titanium(IV) oxide-II (Pbcn) by LAK → mean atomic volume 10.5 A^3/atom; vs experiment: TiO2 (P42/mnm): volume = 10.38 Å³/atom (diffraction)
Ce$_2$IrPtSi$_2$ (Imm2), 1/1 superlattice by HSE12s → DOS near E$_F$ (about ±0.4 eV) 0.715 states/eV per atom